formula & space group & system & measured & functional & result \\
\hline
ferroelectric lithium metaniobate & R3c, rhombohedral & +2% biaxial strain in the (0001) plane & unstrained LiNbO3 (R3c): volume 10.62 Å³/atom (293 K, diffraction) & PET-OMat-S (machine-learned potential) & volume 11 Å³/atom \\
Si$_2$Ge$_3$C & Imm2, orthorhombic & - & - & AM05 & density of states within about 0.2 eV of the Fermi level 0.047 states/eV per atom \\
ordered IrIn$_{0.5}$Al$_{0.5}$ & P4/mmm, tetragonal & - & - & HSE06 & volume 15 Å³/atom \\
LiPtGa$_2$ & Fm$\bar{3}$m, cubic & - & volume 13.87 Å³/atom (diffraction) & r²SCAN+rVV10 & volume 14 Å³/atom \\